tin telluride (space group Pm-3m)
functional: MS2
formation energy: -0.07 eV/atom
measured: SnTe (Fm-3m): formation enthalpy -60.6 kJ/mol (give or take 0.043, at 298 K, by mass spectrometry of the vapour)

BaPdSe3 (space group P63/mmc)
functional: DFT-r2SCAN
formation energy: -1.06 eV/atom

La4Fe4AlGa (space group C2)
functional: DFT-PBEsol
formation energy: -0.07 eV/atom

In4Pb (space group P-3m1)
functional: DFT-HSE06
remark: doubtful: it includes the strain energy of another functional's geometry
formation energy: 0.01 eV/atom
measured: In0.8Pb0.2 (alloy, I4/mmm): formation enthalpy 0.7949 kJ/mol, or 0.008239 eV/atom (315 K, liquid tin solution calorimetry)

Zr2CrAg (space group P4/mmm)
functional: DFT-r2SCAN
formation energy: 0.11 eV/atom

MnCoGe (space group P63/mmc)
functional: DFT-PBEsol
formation energy: -0.22 eV/atom

LaAu4In3 (space group P4/mmm)
functional: DFT-HSE06
formation energy: -0.38 eV/atom

Nb2WSe6 (space group C2/m)
functional: OFR2
remark: doubtful: it includes the strain energy of another functional's geometry
formation energy: -0.76 eV/atom

Mn4FePtPd4 (space group P4mm)
functional: DFT-PBEsol
remark: not the ground state
formation energy: -0.05 eV/atom

MgIr2Sn2 (space group Pmmn)
functional: DFT-PBEsol
formation energy: -0.33 eV/atom

In4Te2SeS (space group R3m)
functional: r2SCAN+D4
formation energy: -0.55 eV/atom

CaLiAs (space group P-6m2)
functional: PET-OMAD-S (machine-learned potential)
formation energy: -0.94 eV/atom

MgZn4S4Te (space group I-4m2)
functional: MACE-MPA-0 (machine-learned potential)
formation energy: -0.83 eV/atom

Na2LiMoO3F3 (space group R3)
functional: DFT-PBEsol
formation energy: -2.49 eV/atom

TiCuAl (space group Imma)
functional: DFT-r2SCAN
formation energy: -0.40 eV/atom

Ru4Co5 (space group I4/mmm)
functional: r2SCAN+rVV10
formation energy: 0.20 eV/atom